First-principles data

Rb4AuBr3 [Cmmm] by GGA-PBEsol (remark: doubtful) => electron band mass 0.59 mₑ
Cs2MgBrClI2 [Immm] by HSE => calculated lowest direct bandgap 4.400 eV
trigonal SbGa3N3As [#156] by r²SCAN => cell volume per atom 16.3 Å3/atom
rhombohedral CsPbBr3 [#167], +1.5% biaxial strain parallel to (0001) by HSE => cell volume per atom 41.9 Å3/atom; vs experiment: unstrained CsPbBr3 (Pnma): volume = 39.66 Å³/atom (293 K, diffraction)
tetragonal CaZn4 [#139] by PET-MAD-S 1.6 (machine-learned potential) (remark: doubtful: it relaxed to a cell whose proportions differ from the given one's by over 8%) => bulk modulus B 56 GPa
tetragonal Hf2RhPt3 [#99] by r2SCAN-L => D(E) averaged from about 0.2 eV below to about 0.2 eV above E_F 0.741 states/eV per atom
SnSe [P63mc] by r2SCAN+rVV10+SOC => cell volume per atom 28.7 Å3/atom; vs experiment: SnSe (Fm-3m): volume = 27.27 Å³/atom (diffraction)
tetragonal AgCuAl2Se4 [#82], at 4 GPa by PBE0-1/3 => cell volume per atom 21.9 Å3/atom